{"compound": "RuAg₃Yb₂Si₄", "space_group": "C222", "method": "DFT (PBEsol)", "volume per atom [Å3/atom]": 17.3}
{"compound": "HgAgNaSiSeTe₃", "space_group": "P1", "method": "PET-OMAD-S (machine-learned potential)", "lowest Γ-point phonon frequency excluding acoustic modes (imaginary reported as negative) [cm^-1]": 30.47}
{"compound": "LuNaCs₂I₆", "space_group": "Fm3̄m", "method": "LAK", "calculated energy band gap [eV]": 3.95}
{"compound": "AlFeCo₂", "space_group": "Fm3̄m", "system": "+1.5% axial strain in the [111] direction", "method": "SevenNet-0 (machine-learned potential)", "strain energy per atom [meV per atom]": 1.858, "uniaxial stress σ (positive in tension) [GPa]": 3.348}
{"compound": "Hg₂Cd₂SSeTe₂", "space_group": "Amm2", "method": "DFT-LDA", "enthalpy of formation [eV per atom]": -0.30}
{"compound": "Al₃CuCo₂", "space_group": "Cmmm", "method": "r2SCAN meta-GGA", "crystal density [g/cm3]": 6.162, "mean NN distance [Å]": 2.455, "cell length a [Å]": 4.076, "b-axis lattice constant [Å]": 12.26, "lattice constant c [Å]": 2.829, "avg. NN distance at the Co site (14 neighbors) [Å]": 2.642}
{"compound": "Zn₃MgCd₂Se₆", "space_group": "P1", "method": "MACE-MPA-0 (machine-learned potential)", "Hill shear modulus [GPa]": 18.82, "E_Hill [GPa]": 49.90, "VRH Poisson's ratio": 0.326, "longitudinal wave velocity of the polycrystalline aggregate [km/s]": 3.878, "shear sound speed (polycrystalline) [km/s]": 1.973, "elastic-constant Debye temperature TD [K]": 221.3}
{"compound": "TaLa₂NaO₆", "space_group": "P2₁/c", "method": "DFT-LDA", "remark": "doubtful: it includes the strain energy of another functional's geometry", "enthalpy of formation [eV per atom]": -3.44}
{"compound": "HfSi4C5", "space_group": "Cm", "system": "on the lattice of GeSi4C5", "method": "DFT (PBEsol)", "electronic density of states near the Fermi level (within about 0.2 eV) [states/eV per atom]": 0.252}
{"compound": "Ta₂HgO₆", "space_group": "Imm2", "method": "AM05", "electron effective mass m* [m_e]": 0.60}
{"compound": "Ba3In2O6", "space_group": "I4/mmm", "measured": "volume = 17.29 Å³/atom (diffraction)", "method": "r2SCAN meta-GGA", "volume per atom [Å3/atom]": 17.4}
{"compound": "Cd₂ZnSe₃", "space_group": "P3m1", "system": "-3% axial strain in the [0001] direction", "measured": "unstrained Cd2ZnSe3 (alloy, P63mc): band gap = 1.99 eV (295 K, photoluminescence)", "method": "RS-DDH", "calculated minimum direct energy gap [eV]": 1.675}